MoN$_5$W$_4$ (P$\bar{6}$m2, hexagonal), biaxially strained by +1% in the (0001) plane by GGA-PBEsol → lattice constant a 2.874 Å, lattice constant c 14.26 Å, density 14.68 g/cm³, mean distance to the nearest neighbour 2.177 Å, shortest distance from N to its first shell of neighbours 2.152 Å, longest distance from N to its first shell of neighbours 2.215 Å
Ga$_2$InN$_3$ (Cm, monoclinic), biaxially strained by -3% in the (001) plane by GGA-PBEsol → lattice constant a 11.82 Å, lattice constant b 3.191 Å, lattice constant c 8.050 Å, density 6.711 g/cm³, mean distance to the nearest neighbour 1.950 Å, shortest distance from In to its first shell of neighbours 2.064 Å
Ag$_4$Cr$_3$NiO$_8$ (P2/m, monoclinic) by PBE+U → lattice constant a 5.320 Å, lattice constant b 5.993 Å, lattice constant c 6.251 Å, β of the conventional cell 109.9 °
Bi$_2$O$_5$V (Cmc2$_1$, orthorhombic) by PBE+U → lattice constant a 15.84 Å, lattice constant b 5.731 Å, lattice constant c 5.656 Å
double perovskite strontium nickel molybdate (I4/m, tetragonal) by PBE+U → lattice constant a 5.595 Å, lattice constant c 8.024 Å [measured: a = 5.54, c = 7.89 Å]
NiPt (R$\bar{3}$m, rhombohedral) by GGA-PBE → lattice constant a 2.703 Å, lattice constant c 25.80 Å, density 15.49 g/cm³, mean distance to the nearest neighbour 2.544 Å
NaH2As3O9 (P-1), +1% biaxial strain in the (001) plane by GGA-PBEsol → lattice constant a 7.320 Å, lattice constant b 7.637 Å, lattice constant c 7.926 Å, density 3.676 g/cm³, mean distance to the nearest neighbour 1.568 Å, shortest distance from O to its first shell of neighbours 1.009 Å [measured: NaH2As3O9 (P-1): a = 7.167, b = 7.575, c = 7.85 Å (diffraction structure determination, on the paper's own axes)]
Mo$_4$S$_5$Se$_3$ (Cm, monoclinic), biaxially strained by -2.4% in the (100) plane by PBE+D3(BJ) → lattice constant a 25.44 Å, lattice constant b 3.119 Å, lattice constant c 5.400 Å, density 6.195 g/cm³, mean distance to the nearest neighbour 2.416 Å, shortest distance from S to its first shell of neighbours 2.381 Å
CoHf$_2$Ni$_2$Si$_4$ (Imm2, orthorhombic) by GGA-PBE → lattice constant a 3.867 Å, lattice constant b 6.504 Å, lattice constant c 11.15 Å, density 7.649 g/cm³, mean distance to the nearest neighbour 2.404 Å, shortest distance from Co to its first shell of neighbours 2.311 Å
CoNiRuSi$_6$ (P3m1, trigonal), uniaxial strain ∥ [1$\bar{1}$00]: +2% by GGA-PBEsol → lattice constant a 3.869 Å, lattice constant c 9.491 Å, density 5.310 g/cm³, mean distance to the nearest neighbour 2.316 Å, shortest distance from Co to its first shell of neighbours 2.257 Å, longest distance from Co to its first shell of neighbours 2.367 Å
Mo2Se3Te (P3m1), +1.5% biaxial strain in the (0001) plane by PBE+D3(BJ) → lattice constant a 3.381 Å, lattice constant c 12.89 Å, density 7.242 g/cm³, mean distance to the nearest neighbour 2.571 Å, shortest distance from Mo to its first shell of neighbours 2.537 Å, longest distance from Mo to its first shell of neighbours 2.709 Å
AgCuS (Cmcm), -1.2% biaxial strain in the (010) plane by GGA-PBE → lattice constant a 3.926 Å, lattice constant b 6.906 Å, lattice constant c 8.367 Å, density 5.958 g/cm³, mean distance to the nearest neighbour 2.330 Å, shortest distance from Ag to its first shell of neighbours 2.440 Å [measured: AgCuS (Cmcm): a = 4.06, b = 6.66, c = 7.99 Å (diffraction, on the paper's own axes); unstrained AgCuS (stromeyerite, Cmcm): density = 6.194 g/cm³ (X-ray density)]
TiTaCN (R3m) by DFT-LDA → lattice constant a 3.049 Å, lattice constant c 14.98 Å, density 10.52 g/cm³, mean distance to the nearest neighbour 2.138 Å, shortest distance from C to its first shell of neighbours 2.109 Å, longest distance from C to its first shell of neighbours 2.160 Å
tetragonal lanthanum oxychloride (P4/nmm, tetragonal) by GGA-PBE → lattice constant a 4.127 Å, lattice constant c 6.991 Å, density 5.308 g/cm³, mean distance to the nearest neighbour 2.662 Å [measured: a = 4.113, c = 6.871 Å (PbFCl type, X-ray diffraction), density = 5.41 g/cm³]
Ag$_2$Li$_3$Mg$_3$ (Amm2, orthorhombic), biaxially strained by +2% in the (001) plane by GGA-PBEsol → lattice constant a 4.908 Å, lattice constant b 6.007 Å, lattice constant c 10.03 Å, density 3.477 g/cm³, mean distance to the nearest neighbour 2.851 Å, shortest distance from Mg to its first shell of neighbours 2.808 Å
AgCrSSe (R3m, rhombohedral), P = 3 GPa by GGA-PBE → lattice constant a 3.589 Å, lattice constant c 20.62 Å, density 5.867 g/cm³, mean distance to the nearest neighbour 2.426 Å, shortest distance from Se to its first shell of neighbours 2.536 Å, longest distance from Se to its first shell of neighbours 2.765 Å
Ca$_4$GeN$_4$ (P2$_1$/c, monoclinic), biaxially strained by +1.5% in the (010) plane by r²SCAN → lattice constant a 9.371 Å, lattice constant b 5.982 Å, lattice constant c 11.27 Å, density 3.389 g/cm³, mean distance to the nearest neighbour 2.122 Å, shortest distance from N to its first shell of neighbours 1.892 Å [measured: Ca4GeN4 (P21/c): a = 9.282, b = 6.043, c = 11.161 Å (on the paper's own axes)]
N$_3$NbTi$_2$ (Immm, orthorhombic), uniaxial strain ∥ [100]: +1.5% by GGA-PBE → lattice constant a 3.086 Å, lattice constant b 4.304 Å, lattice constant c 9.101 Å, density 6.337 g/cm³, mean distance to the nearest neighbour 2.136 Å, shortest distance from Ti to its first shell of neighbours 2.127 Å
Ga$_2$InSb$_3$ (Imm2, orthorhombic), biaxially strained by -1% in the (001) plane by GGA-PBEsol → lattice constant a 4.372 Å, lattice constant b 13.12 Å, lattice constant c 6.311 Å, density 5.684 g/cm³, mean distance to the nearest neighbour 2.664 Å, shortest distance from Sb to its first shell of neighbours 2.638 Å
GeLi$_2$PbS$_4$ (I$\bar{4}$, tetragonal), biaxially strained by -2% in the (001) plane by GGA-PBEsol → lattice constant a 5.644 Å, lattice constant c 11.75 Å, density 3.743 g/cm³, mean distance to the nearest neighbour 2.364 Å, shortest distance from Li to its first shell of neighbours 2.434 Å, longest distance from Li to its first shell of neighbours 2.516 Å [measured: unstrained GeLi2PbS4 (tetragonal, I-42m): density = 4.244 g/cm³ (173 K, calculated from X-ray cell)]
Cu2Sb2Te5 (P-3m1) by PBE+D3(BJ) → lattice constant a 4.035 Å, lattice constant c 16.27 Å, density 7.299 g/cm³, mean distance to the nearest neighbour 2.842 Å
C54 titanium disilicide, uniaxial strain ∥ [010]: +1.2% by GGA-PBE → lattice constant a 4.798 Å, lattice constant b 8.361 Å, lattice constant c 8.560 Å, density 4.024 g/cm³, mean distance to the nearest neighbour 2.542 Å, shortest distance from Si to its first shell of neighbours 2.534 Å [measured: TiSi2 (Fddd): a = 4.8, b = 8.268, c = 8.552 Å (diffraction, on the paper's own axes); unstrained TiSi2 (Fddd): density = 4 g/cm³ (300 K)]
Pb$_2$SSe (P4/mmm, tetragonal) by GGA-PBE → lattice constant a 4.327 Å, lattice constant c 6.114 Å, density 7.622 g/cm³, mean distance to the nearest neighbour 3.057 Å, shortest distance from S to its first shell of neighbours 3.057 Å, longest distance from S to its first shell of neighbours 3.060 Å
Ni$_3$PdRu$_4$Si$_4$ (Pm, monoclinic), uniaxial strain ∥ [010]: -1% by r²SCAN → lattice constant a 5.259 Å, lattice constant b 3.891 Å, lattice constant c 7.271 Å, density 8.947 g/cm³, mean distance to the nearest neighbour 2.362 Å, shortest distance from Ru to its first shell of neighbours 2.325 Å